Formula	Space group	Case	Functional	Calculated band gap [eV]	experimental value
C$_{2}$Cl$_{4}$S$_{2}$	P2$_{1}$/c, #14	under an applied pressure of 3 GPa	GLLB-SC	4.63	-
A-type yttrium(III) oxide	P$\bar{3}$m1, #164	-	HSE	5.76	Y2O3 (Ia-3): optical gap = 5.61 eV (polycrystal, Tauc analysis of the UV absorption edge)
HfTiZr2N	Pmmm	-	HSE	0.00	-
HfO$_{8}$Sn$_{3}$	P$\bar{4}$m2, #115	uniaxial strain ε = -1.5% along [001]	optB88-vdW	1.86	-
Bi$_{2}$In$_{4}$PSb	I$\bar{4}$, #82	-	r²SCAN	0.00	-
rhombohedral barium titanium oxide	-	uniaxial strain ε = +1% along [11$\bar{2}$0]	evGW0@r2SCAN	4.22	BaTiO3 (P4mm): band gap = 3.1 eV (undoped, approximate)
LaNRu$_{2}$Si$_{2}$	I4/mmm, #139	uniaxial strain ε = +1.5% along [110]	GGA-PBEsol	0.00	-
Br$_{5}$ClCs$_{2}$Sn	I4mm, #107	-	HSE	2.80	-
InGa4Sb5	R3m	-	HSE	0.41	-
CZSiS	Pmn2$_{1}$, #31	-	r2SCAN+D4	1.79	band gap = 2.97 eV (wurtz-stannite, 300 K, indirect)
Nb8Ag	I4/mmm	-0.5% biaxial strain in the (001) plane	r2SCAN+SOC	0.00	-
BaRh2O6	P-31m	-	LDA	0.00	-